## zirconium silicate (ZrSiO4) [Cmmm]
SevenNet-l3i5 (machine-learned potential) results
frequency of the lowest Γ-point optical mode (negative values denote imaginary frequencies): 158.0 cm^-1

## Sc2HfO5 [Cmc21]
PBE results
remark: doubtful
directionally averaged hole effective mass (harmonic mean): 1.232 m0

## WC-type hafnium monosulfide
r2SCAN results
remark: doubtful
average DOS within approximately ±0.2 eV of the Fermi level: 0.062 states/eV per atom

## Cu2CdTiS4 [I-42m], -2.25% biaxial strain in the (110) plane, other dimensions held
HSEsol results
calculated band gap: 1.69 eV

## TaMoN [I-4m2]
PET-OMAD-S (machine-learned potential) results
elastic stiffness c44: 115.3 GPa
Hill-averaged Poisson ratio: 0.281
longitudinal wave velocity of the polycrystalline aggregate: 5.963 km/s
speed of sound (shear waves, polycrystal): 3.293 km/s
Debye temperature derived from elastic moduli: 472.7 K

## Mo7Ag [C2/m], +2% isotropic strain within the (001) plane
PBEsol results
average DOS within approximately ±0.2 eV of the Fermi level: 0.704 states/eV per atom
E(ε) − E(0): 14.57 meV/atom
average in-plane normal stress (+ tensile, − compressive): 7.564 GPa

## PtCo3SiS2 [R-3m], P = 10 GPa
PBEsol results
a-axis length: 4.803 Å
c-axis length: 12.95 Å
ρ: 8.939 g/cm³
average nearest-neighbor distance: 2.239 Å
shortest Co–neighbor distance in the first coordination shell: 2.141 Å
maximum distance from Co to its first-shell neighbors: 2.141 Å

## cadmium telluride (CdTe) [P63/mmc]
PBEsol results
average volume per atom: 27.4 Å3/atom
observed: CdTe (F-43m): volume 34.01 Å³/atom (diffraction)

## cubic SrTiO3 [Pm-3m]
PBEsol+U results
bulk modulus K: 183 GPa
observed: bulk modulus 174.2 GPa (cubic perovskite, calculated from measured elastic constants)

## bunsenite (nickel(II) oxide)
PET-OMat-S (machine-learned potential) results
remark: not the ground state
longitudinal wave velocity of the polycrystalline aggregate: 6.763 km/s
speed of sound (shear waves, polycrystal): 3.735 km/s
Debye temperature derived from elastic moduli: 586.4 K
observed: longitudinal speed of sound 6.6 km/s (293 K), transverse speed of sound 3.65 km/s (298 K), Debye temperature 578 K (NaCl type, from elastic constants)

## YPd2Si2 [I4/mmm]
SCAN results
average volume per atom: 16.7 Å3/atom

## Y2Mn2Se7 [Fd-3m]
r2SCAN results
remark: not the ground state
average DOS within approximately ±0.4 eV of the Fermi level: 0.274 states/eV per atom
DOS spin polarization near EF: 39.55 %
highest spin magnetic moment among all atomic sites: 3.446 μB

## LiAlTi2O6 [Pmm2]
r2SCAN results
remark: doubtful
electron effective mass: 2.10 m0

## TiSiC2 [P3m1]
MACE-MPA-0 (machine-learned potential) results
average volume per atom: 11.9 Å3/atom

## Zr7N4O8 [P-1]
r2SCAN results
E_form: -3.08 eV/atom

## Sr2PdWO6 [Fm-3m]
PET-OMat-S (machine-learned potential) results
longitudinal wave velocity of the polycrystalline aggregate: 5.365 km/s
speed of sound (shear waves, polycrystal): 2.743 km/s
Debye temperature derived from elastic moduli: 382.1 K

## TiSn2S6, sheet, +2.25% biaxial strain in its plane
HSE06 results
calculated band gap: 1.48 eV

## CsCl-type LaHg [Pm-3m]
r2SCAN results
E_form: -0.58 eV/atom

## Fe2PtNi [Pmmm]
PW91 results
remark: doubtful: it includes the strain energy of another functional's geometry
E_form: -0.15 eV/atom

## AgCuAl2 [P2/m]
PET-OMAD-S (machine-learned potential) results
frequency of the lowest Γ-point optical mode (negative values denote imaginary frequencies): 71.94 cm^-1

## Ba2SrTi3O9 [Cmmm]
PBEsol results
a-axis length: 5.591 Å
unit cell dimension b: 16.75 Å
c-axis length: 3.949 Å
ρ: 5.835 g/cm³
average nearest-neighbor distance: 2.131 Å
shortest O–neighbor distance in the first coordination shell: 1.961 Å

## cubic perovskite yttrium orthoaluminate
MACE-MPA-0+D3(BJ) (machine-learned potential) results
Voigt–Reuss–Hill shear modulus: 137.8 GPa
isotropic Young's modulus in the Voigt–Reuss–Hill (VRH) scheme: 337.0 GPa
relative energy E_rel (reference: R-3c structure): 89.65 meV/atom

## chalcopyrite magnesium silicon arsenide [I-42d]
PBEsol results
elastic stiffness c33: 68.22 GPa
elastic stiffness c44: 40.88 GPa
Hill-averaged Poisson ratio: 0.312
longitudinal wave velocity of the polycrystalline aggregate: 5.240 km/s
speed of sound (shear waves, polycrystal): 2.741 km/s
Debye temperature derived from elastic moduli: 319.2 K

## ScNbNi2 [Pm]
r2SCAN+rVV10 results
calculated band gap: 0.00 eV